HSE run on Lu3CuO6 in P-1 finished: V/N = 12.3 Å³/atom
LDA run on LaPdGa6 in P4/mmm (remark: doubtful: it includes the strain energy of another functional's geometry) finished: E_f = -0.57 eV/atom
HISS+SOC run on Ge2SSe3 in P-3m1, #164 finished: computed direct band gap = 0.679 eV
HSE run on Sr2ScNbO6 in Fm-3m, #225, constrained to the Ba2ScNbO6 lattice finished: computed band gap = 4.23 eV
MACE-MPA-0 (machine-learned potential) run on Be2GeSiP4 in I-4, #82 finished: elastic constant C44 = 71.08 GPa, νH = 0.252, longitudinal wave velocity of the polycrystalline aggregate = 7.398 km s⁻¹, transverse wave speed cT in a polycrystalline solid = 4.262 km s⁻¹, ΘD (elastic) = 546.1 K
SevenNet-l3i5 (machine-learned potential) run on LaAuSeTe in R-3m, on the lattice of LaAgSeTe finished: lowest Γ-point phonon frequency excluding acoustic modes (imaginary reported as negative) = 27.62 cm-1
GGA-PBEsol run on Ba2CN2Br2 in C2/m, #12 (remark: doubtful) finished: orientationally averaged effective hole mass (harmonic average) = 2.037 m₀
r²SCAN run on Cs2KMoCl6 in Fm-3m, #225 finished: magnetic moment per atom = 0.30 Bohr magnetons per atom
BEEF-vdW run on Mg4SnSe2Te3 in R3m, #160, +2% (0001) biaxial strain finished: lowest Γ-point phonon frequency excluding acoustic modes (imaginary reported as negative) = 40.92 cm-1
HSE run on Sc2ZrIn in P4/mmm, #123, -2% (001) biaxial strain (remark: without LO-TO splitting) finished: ω_max(Γ) = 201 cm-1
vdW-DF2 run on IrPt in Pm-3m, #221 finished: electronic density of states near the Fermi level (within about 0.2 eV) = 1.739 states/eV per atom, ⟨vF⟩ = 3.294 10⁵ m/s
HSE run on Ti4RuPtSi4 in C2/m finished: computed band gap = 0.00 eV
GGA-PBEsol run on LaOBr in P4/nmm finished: lowest Γ-point phonon frequency excluding acoustic modes (imaginary reported as negative) = 92.45 cm-1
HSE run on NbPt2 in Immm, #71, -1.6% (001) biaxial strain finished: V/N = 15.3 Å³/atom [lab value: unstrained NbPt2 (Immm): volume 15.60 Å³/atom (diffraction)]
r²SCAN run on MgInAlO4 in R3m, +2% uniaxial strain along [0001] (remark: without LO-TO splitting) finished: ω_max(Γ) = 699 cm-1
PET-MAD-S 1.6 (machine-learned potential) run on CaZrCl6 in Fm-3m, #225 finished: bulk modulus K = 29 GPa